Simulation summary

silicon (Si) | GFN1-xTB (tight binding) (remark: without LO-TO splitting) | top zone-centre optical mode: 440 cm⁻¹; vs experiment: highest zone-centre phonon 520.4 cm⁻¹ (diamond cubic, Raman spectroscopy)
Sb2Te3 (space group R-3m), at 1 GPa | PBE+D3(BJ) | unit-cell parameter a: 4.247 Å | cell length c: 29.54 Å | theoretical density: 6.763 g/cm^3 | mean nearest-neighbor separation: 3.023 Å | distance from tellurium to the closest atom in its first coordination shell: 2.995 Å | maximum first-shell Te–neighbour separation r_max: 3.133 Å; vs experiment: Sb2Te3 (R-3m) at ambient pressure: density 6.57 g/cm³; Sb2Te3 (rhombohedral tetradymite, R-3m) at ambient pressure: a = 4.256, c = 30.363 Å (300 K, hexagonal setting, powder XRD)
copper(II) fluoride (CuF2), two-dimensional crystal, under an in-plane biaxial strain of +2.4% | PET-OMat-S (machine-learned potential) | ΔE vs. the undeformed cell: 4.085 meV atom⁻¹ | mean in-plane 2D stress (positive = tensile): 0.854 N/m
PtCo (space group P6_3/mmc, hexagonal) | DFT (PBEsol) | ΔH_f: -0.01 eV per atom; vs experiment: PtCo (P4/mmm): formation enthalpy -25 kJ/mol (thermochemical compilation)
Zn2SnSiO6 (space group R3) | r2SCAN meta-GGA | ΔH_f: -2.01 eV per atom
m-zirconium dioxide, uniaxial [001] strain of -2% | DFT-LDA | cell volume per atom: 11.2 Å^3/atom; vs experiment: unstrained ZrO2 (P21/c): volume 11.74 Å³/atom (diffraction)
cuprite (copper(I) oxide) | PET-MAD-S 1.6 (machine-learned potential) | G_VRH: 9.36 GPa | aggregate Young's modulus Y (VRH): 27.42 GPa | elastic stiffness constant C11: 145.8 GPa | elastic stiffness constant C12: 119.0 GPa | elastic stiffness constant C44: 7.35 GPa | ν (Hill average): 0.464; vs experiment: shear modulus 10.3 GPa (Cu2O type, 293 K, Hill average from single-crystal elastic constants, ultrasonic pulse), Young's modulus 30.12 GPa (cuprite), C11 121 GPa, C12 108.6 GPa (cuprite, 293 K), C44 10.9 GPa (4 K, ultrasonic pulse echo), Poisson's ratio 0.455 (Cu2O type, Hill average from single-crystal elastic constants, ultrasonic pulse)
Al2YScO6 (space group R32, rhombohedral) | SevenNet-l3i5 (machine-learned potential) | lowest q = 0 optical phonon frequency ν_opt (minus sign if imaginary): -187.2 cm⁻¹
CdI2-type magnesium iodide (space group P-3m1, trigonal), (0001) in-plane biaxial strain of +1.2% | PBE+D3(BJ) | strain perpendicular to the (0001) plane: -0.683 %
Zn3SeTe2 (space group P3m1, trigonal) | Stillinger-Weber (force field) (remark: without LO-TO splitting) | top zone-centre optical mode: 310 cm⁻¹
CoAu2Ag (space group Pmm2), +1.5% biaxial strain in the (001) plane, other dimensions held | DFT (PBE) | computed band gap: 0.00 eV
Ba2CuTe3 (space group P-6) | PET-OMat-S (machine-learned potential) | cell volume per atom: 49.7 Å^3/atom